Crystal & Space group & experiment & Method & Remark & Formation enthalpy [eV atom⁻¹] \\
\hline
TiAu4Al3 & P4/mmm & - & PET-OMat-S (machine-learned potential) & - & -0.39 \\
KMg$_{4}$Bi$_{3}$ & R$\bar{3}$m & - & r2SCAN & - & -0.45 \\
Mg1 S1 Se1 Te1 Zn2 & P1 & - & r2SCAN & - & -0.95 \\
Zn$_{2}$CdSe$_{2}$Te & Cmc2$_{1}$ & - & r2SCAN-L & - & -0.68 \\
Cd3HgSSeTe2 & Cm & - & PBEsol & - & -0.39 \\
La$_{2}$CuAl$_{7}$ & P4mm & - & HSE06 & - & -0.48 \\
NaCdSb & P6$_{3}$/mmc & - & HSE06 & - & -0.35 \\
InAl$_{2}$SbAs$_{2}$ & Cm & - & PBEsol & - & -0.26 \\
HfZrN2 & Pmma & - & mBEEF & doubtful: it includes the strain energy of another functional's geometry & -1.80 \\
BaHfN$_{2}$ & I$\bar{4}$2d & - & PBEsol & - & -1.41 \\
SnZnSe$_{2}$ & P6$_{3}$mc & - & r2SCAN & doubtful: it includes the strain energy of another functional's geometry & -0.54 \\
MgPd$_{5}$Te & P4/mmm & - & r2SCAN & - & -0.47 \\
Cr$_{6}$PdPtN$_{2}$ & Fm$\bar{3}$m & - & LDA & - & -0.40 \\
Hf3RuZn2 & P4/mmm & - & PBEsol & - & -0.39 \\
CoAgNi$_{4}$Ga$_{2}$ & I4/mmm & - & SCAN+rVV10 & doubtful: it includes the strain energy of another functional's geometry & -0.13 \\
Sc2GeS & R-3m & - & RPA@r2SCAN & - & -1.48 \\
ZrRhPdAu & Pmmm & - & r2SCAN+SOC & - & -0.78 \\
Au$_{2}$Sn & I4/mcm & - & WC & doubtful: it includes the strain energy of another functional's geometry & -0.02 \\
Sr$_{5}$AsP$_{7}$ & Cm & - & LDA & doubtful: it includes the strain energy of another functional's geometry & -0.92 \\
Tl4CuAg3S4 & I-42m & - & rVV10 & - & -0.25 \\
MgSO4 & I-4 & MgSO4 (orthorhombic): formation enthalpy -1284.9 kJ/mol (298 K) & r2SCAN & - & -2.07 \\
VMn$_{3}$Ga$_{2}$C$_{2}$ & P3m1 & - & OFR2 & doubtful: it includes the strain energy of another functional's geometry & -0.31 \\
MgCd$_{4}$Se$_{3}$S$_{2}$ & C2 & - & r2SCAN & - & -0.94 \\
AuInSn & Ima2 & - & optPBE-vdW & - & -0.10 \\
SnCd$_{3}$Se$_{2}$Te$_{2}$ & R3m & - & rVV10 & - & -0.38 \\
Ba$_{2}$BiI & R$\bar{3}$m & - & r2SCAN & - & -1.65 \\
Zr$_{2}$AgGa & P4/mmm & - & LDA & - & -0.39 \\
SrPbBrCl$_{3}$ & Pmm2 & - & PBEsol & - & -1.81 \\
Pd$_{2}$In$_{3}$ & P$\bar{3}$m1 & formation enthalpy -276.1 kJ/mol (powder, 320 K, tin solution calorimetry) & RPA@r2SCAN & - & -0.55 \\
2H-CuGaO2 & P63/mmc & - & r2SCAN+D3(BJ) & doubtful: it includes the strain energy of another functional's geometry & -1.51 \\
W$_{2}$GeSi$_{3}$ & P4mm & - & BEEF-vdW & - & -0.19 \\
CaHgAsCl & R-3m & - & r2SCAN+D3(BJ) & - & -1.32 \\